DFT results

Measurements on Ag (Fm-3m) find a shear modulus of 27 GPa (approximate), a Young's modulus of 83 GPa (polycrystal, annealed, commercial purity), a C11 of 124 GPa (fcc, 298 K), a C12 of 93 GPa (single crystal, 300 K) and a C44 of 44.8 GPa (single crystal, 293 K, ultrasonic). According to GFN1-xTB (tight binding), fcc metallic silver has a G_VRH of 21.96 GPa, a modulus of elasticity (Hill average) of 61.86 GPa, an elastic tensor component C11 of 130.5 GPa, an elastic tensor component C12 of 103.2 GPa and an elastic tensor component C44 of 30.20 GPa. At the PET-OMat-S (machine-learned potential) level, SnGe6Pb in P3m1 shows a G_VRH of 16.21 GPa, a modulus of elasticity (Hill average) of 43.48 GPa, an elastic tensor component C11 of 71.89 GPa, an elastic tensor component C12 of 24.21 GPa, an elastic tensor component C13 of 36.39 GPa and an elastic tensor component C33 of 73.66 GPa. At the MACE-MPA-0 (machine-learned potential) level, Ti2NiZn in P4/mmm shows a G_VRH of 33.12 GPa, a modulus of elasticity (Hill average) of 91.30 GPa, an elastic tensor component C11 of 148.6 GPa, an elastic tensor component C12 of 118.9 GPa, an elastic tensor component C13 of 111.6 GPa and an elastic tensor component C33 of 143.4 GPa. According to MACE-MPA-0 (machine-learned potential), TiVSi4 in Amm2 has a G_VRH of 89.20 GPa and a modulus of elasticity (Hill average) of 216.6 GPa. According to SevenNet-l3i5 (machine-learned potential), ZnGeCSe in I212121 has a G_VRH of 38.62 GPa and a modulus of elasticity (Hill average) of 100.0 GPa. When Sn (Fd-3m) is measured, the C11 is 69 GPa (cubic, single crystal), the C12 is 29 GPa (diamond) and the C44 is 36.2 GPa (gray tin, 300 K). When Sn (I41/amd) is measured, the shear modulus is 20 GPa. When Sn (beta (white tin), I41/amd) is measured, the Poisson's ratio is 0.33. When Sn (β (tetragonal), I41/amd) is measured, the Young's modulus is 44 GPa. At the GFN1-xTB (tight binding) level, gray tin (elemental tin) shows a G_VRH of 17.01 GPa, a modulus of elasticity (Hill average) of 46.55 GPa, an elastic tensor component C11 of 74.83 GPa, an elastic tensor component C12 of 50.83 GPa, an elastic tensor component C44 of 21.49 GPa and a Voigt-Reuss-Hill Poisson ratio ν_VRH of 0.368. At the SevenNet-0 (machine-learned potential) level, Y4As3F3 in P2/m shows a G_VRH of 21.68 GPa and a modulus of elasticity (Hill average) of 58.74 GPa. According to PET-OMat-S (machine-learned potential), Ni5Zn4Si in P4/mmm has a G_VRH of 56.63 GPa, a modulus of elasticity (Hill average) of 150.8 GPa, an elastic tensor component C11 of 213.0 GPa, an elastic tensor component C12 of 102.7 GPa, an elastic tensor component C13 of 136.0 GPa and an elastic tensor component C33 of 170.0 GPa. At the PET-OMat-S (machine-learned potential) level, PtCu5 in Pmmm shows a G_VRH of 49.83 GPa and a modulus of elasticity (Hill average) of 135.1 GPa. At the DFT (PBE) level, HfTeO4 in Cmmm shows a G_VRH of 73.36 GPa, a modulus of elasticity (Hill average) of 192.8 GPa, a Voigt-Reuss-Hill Poisson ratio ν_VRH of 0.314, a longitudinal wave velocity of the polycrystalline aggregate of 6.010 km s⁻¹ and a transverse elastic wave velocity in the polycrystal of 3.131 km s⁻¹. According to MACE-MPA-0 (machine-learned potential), ordered Hf0.5Zr0.5Ge0.5Si0.5S4 in I-4 has a G_VRH of 32.46 GPa, a modulus of elasticity (Hill average) of 87.08 GPa, an elastic tensor component C11 of 147.2 GPa, an elastic tensor component C12 of 59.28 GPa, an elastic tensor component C13 of 65.42 GPa and an elastic tensor component C33 of 149.9 GPa. Experimentally, BaTiO3 (Pm-3m) has a Young's modulus of 120 GPa (cubic, ceramic, above Tc), a C11 of 214 GPa (cubic), a C12 of 140 GPa (cubic) and a C44 of 108 GPa (cubic, single crystal, paraelectric phase). Experimentally, BaTiO3 (tetragonal, P4mm) has a shear modulus of 67 GPa (polycrystal, 293 K). At the DFT (PBEsol) level, cubic barium metatitanate in Pm-3m shows a G_VRH of 116.9 GPa, a modulus of elasticity (Hill average) of 288.4 GPa, an elastic tensor component C11 of 319.3 GPa, an elastic tensor component C12 of 110.4 GPa and an elastic tensor component C44 of 126.1 GPa. At the PET-OMAD-S (machine-learned potential) level, Hf2TaNbC4 in Imm2 shows a G_VRH of 163.6 GPa, a modulus of elasticity (Hill average) of 405.6 GPa, a highest zone-center phonon frequency of the computed cell of 659.4 cm^-1 and a relative energy vs. P4/mmm ordering of 0.578 meV per atom. When GaSb (F-43m) is measured, the shear modulus is 34.2 GPa (isotropic average of measured elastic constants) and the Young's modulus is 76 GPa (sphalerite). At the PET-OMat-S (machine-learned potential) level, cubic gallium(III) antimonide shows a G_VRH of 30.09 GPa, a modulus of elasticity (Hill average) of 74.00 GPa and a ΔE relative to the WZ phase of -2.88 meV per atom. According to PET-OMat-S (machine-learned potential), Mn2PtNi5 in Pmmm has a G_VRH of 92.06 GPa, a modulus of elasticity (Hill average) of 234.9 GPa, a Voigt-Reuss-Hill Poisson ratio ν_VRH of 0.276, a longitudinal wave velocity of the polycrystalline aggregate of 5.343 km s⁻¹, a transverse elastic wave velocity in the polycrystal of 2.974 km s⁻¹ and a ΘD (elastic) of 431.4 K. According to PET-OMAD-S (machine-learned potential), In3Ga5Sb8 in Pm has a G_VRH of 23.17 GPa and a modulus of elasticity (Hill average) of 59.16 GPa. In experiments on Fe (Im-3m), the shear modulus is 81.6 GPa (293 K). In experiments on Fe (α, Im-3m), the Young's modulus is 210 GPa (293 K). In experiments on Fe (γ, Fm-3m), the ordered moment is 0.7 μB (for Fe, neutron diffraction). At the DFT (PBEsol) level, Fe (elemental iron) in Fm-3m (remark: doubtful) shows a G_VRH of 193.7 GPa, a modulus of elasticity (Hill average) of 482.1 GPa, an elastic tensor component C11 of 472.1 GPa, an elastic tensor component C12 of 235.3 GPa, an elastic tensor component C44 of 269.4 GPa and a maximum spin magnetic moment on a single atom of 0.389 Bohr magnetons. According to PET-OMAD-S (machine-learned potential), TlAlPAs in P3m1 has a G_VRH of 26.37 GPa, a modulus of elasticity (Hill average) of 69.17 GPa, an elastic tensor component C11 of 96.19 GPa, an elastic tensor component C12 of 48.33 GPa, an elastic tensor component C13 of 34.42 GPa and an elastic tensor component C33 of 124.2 GPa. At the PET-OMat-S (machine-learned potential) level, TiMoN2 in P3m1 shows a G_VRH of 18.56 GPa, a modulus of elasticity (Hill average) of 54.10 GPa, an elastic tensor component C11 of 245.6 GPa, an elastic tensor component C12 of 160.9 GPa, an elastic tensor component C13 of 199.7 GPa and an elastic tensor component C33 of 416.0 GPa. At the PET-OMat-S (machine-learned potential) level, Mn2Co3Pt3 in Pmm2 shows a G_VRH of 80.66 GPa, a modulus of elasticity (Hill average) of 185.2 GPa, a Voigt-Reuss-Hill Poisson ratio ν_VRH of 0.148, a longitudinal wave velocity of the polycrystalline aggregate of 3.761 km s⁻¹, a transverse elastic wave velocity in the polycrystal of 2.418 km s⁻¹ and a ΘD (elastic) of 335.2 K. At the PET-OMAD-S (machine-learned potential) level, Cd3Be3SSe5 in P3m1 shows a G_VRH of 23.73 GPa, a modulus of elasticity (Hill average) of 63.01 GPa, an elastic tensor component C11 of 85.90 GPa, an elastic tensor component C12 of 42.05 GPa, an elastic tensor component C13 of 40.00 GPa and an elastic tensor component C33 of 144.5 GPa. At the SevenNet-0 (machine-learned potential) level, ordered Ga0.75Al0.25As0.5Sb0.5 in Pmm2 shows a G_VRH of 19.07 GPa and a modulus of elasticity (Hill average) of 50.54 GPa. At the MACE-MPA-0 (machine-learned potential) level, Ba2AlTaO6 (barium aluminum tantalate) in Fm-3m (started as Fm-3m) shows a G_VRH of 93.41 GPa, a modulus of elasticity (Hill average) of 234.6 GPa, an elastic tensor component C11 of 240.8 GPa, an elastic tensor component C12 of 119.7 GPa, an elastic tensor component C44 of 125.0 GPa and a Voigt-Reuss-Hill Poisson ratio ν_VRH of 0.256. At the SevenNet-l3i5 (machine-learned potential) level, ZnP4 (zinc tetraphosphide) in P21/c shows a G_VRH of 21.55 GPa, a modulus of elasticity (Hill average) of 58.04 GPa, a Voigt-Reuss-Hill Poisson ratio ν_VRH of 0.347, a longitudinal wave velocity of the polycrystalline aggregate of 5.221 km s⁻¹, a transverse elastic wave velocity in the polycrystal of 2.528 km s⁻¹ and a ΘD (elastic) of 319.0 K.